DFT results

Compound  Space group  Case  Theory  Theoretical band gap Eg [eV]  expt.
AlBiO3  C2/m, no. 12  (001) in-plane biaxial strain of -2%  HSE06 hybrid DFT  3.38  -
AlBGaSb3  Cm, no. 8  -  HSE03  0.49  -
Ni3In2Bi  P-6m2  -  HSE06 hybrid DFT  0.00  -
Cl3Ti  -  freestanding sheet  WC  0.00  -
Ni5V  Cmmm, no. 65  [001] axis strained uniaxially by +1.5%  AM05  0.00  -
C6CoCs2N6Na  Fm-3m, no. 225  (001) in-plane biaxial strain of +1.2%  DD-r²SCANH  9.75  -
β-Li3O4P  Pmn2_1, no. 31  [100] axis strained uniaxially by -2%  HSE06 hybrid DFT  7.89  unstrained Li3O4P (Pnma): optical gap = 8.37 eV (single crystal, 78 K, optical absorption edge at K = 100 cm-1)
Hf2Se10Sn3  C2/m, no. 12  -  MS-PBEl  0.00  -
CdKSnTe4Tl  I222, no. 23  -  OFR2  1.12  -
CaMgSn2P4  I-4  -  r2SCAN meta-GGA  1.59  -
C26H12Te8  P-1, no. 2  -  HSE06+D3(BJ)  1.85  -
HgPb4Se5  R-3m, no. 166  -  TASK  0.95  -
GaIn2SSe2  P3m1, no. 156  -  DFT-LDA  0.52  -
N6Sr  Fddd, no. 70  -  PBEsol+D3(BJ)  3.50  -
CuLi2PS4  Pc, no. 7  -  LC-ωPBE  8.42  -
FePd3Cu  Cmcm  -  HSE06 hybrid DFT  0.00  -